ordered Si0.5Ge2.5N4 (Cc, #9), -0.8% isotropic strain within the (001) plane by PBE (remark: doubtful) → hole mass (harmonic mean over directions) 1.607 m_e
rutile titania (P4_2/mnm, #136) by HSEsol → theoretical smallest direct gap 3.270 eV [observed: smallest direct gap = 3.2 eV (rutile)]
demicheleite-(Br) (bismuth sulfide bromide) by HSE06 → theoretical smallest direct gap 2.783 eV [observed: BiSBr (Pnma): smallest direct gap = 1.97 eV (nanostructure, diffuse reflectance)]
Pd3Ag3Sn2 intermetallic (Pmm2, #25) by MACE-MPA-0 (machine-learned potential) → bulk modulus 94 GPa
ordered SrZr0.5Ti0.5O3 (I4/m, #87) by PBEsol → volume 12.8 Å³/atom
SnSTe, 2D sheet, with the lattice vectors of MoSTe by PBEsol (remark: doubtful) → work function 5.46 eV
WSiC2 (P3m1, #156) by SCAN → density of states within about 0.2 eV of the Fermi level 0.260 states/eV per atom, mean Fermi velocity 4.768 10⁵ m/s
MgHfTiO5 (Amm2), -2% biaxial strain in the (100) plane by SevenNet-0 (machine-learned potential) → volume 12.3 Å³/atom